Simulation summary

FeNiSbI (P3m1) by PET-OMat-S (machine-learned potential) (remark: doubtful: it relaxed to a cell whose proportions differ from the given one's by over 8%) -> enthalpy of formation 0.18 eV atom⁻¹
orthorhombic Ga2MoSc (Pmm2, no. 25) by GGA-PBEsol -> enthalpy of formation -0.20 eV atom⁻¹
orthorhombic Bi3NiPt2Lu3 (Imm2, no. 44) by PET-OMat-S (machine-learned potential) -> enthalpy of formation -0.85 eV atom⁻¹
monoclinic Sn2Zn3Ag3 (Pm, no. 6) by r2SCAN meta-GGA -> enthalpy of formation 0.09 eV atom⁻¹
Zn4Se3Te (P3m1) by SevenNet-0+D3(BJ) (machine-learned potential) -> enthalpy of formation -0.59 eV atom⁻¹
cubic perovskite TaKO3 by GGA-PBE (remark: doubtful: it includes the strain energy of another functional's geometry) -> enthalpy of formation -2.66 eV atom⁻¹; vs observed: formation enthalpy -1408 kJ/mol (perovskite, powder, calorimetry)
trigonal Zn4SSe2Te (P3m1, no. 156) by GGA-PBE -> enthalpy of formation -0.63 eV atom⁻¹
trigonal Hf2PbSiO8 (P3m1, no. 156) by SevenNet-0 (machine-learned potential) -> enthalpy of formation -2.46 eV atom⁻¹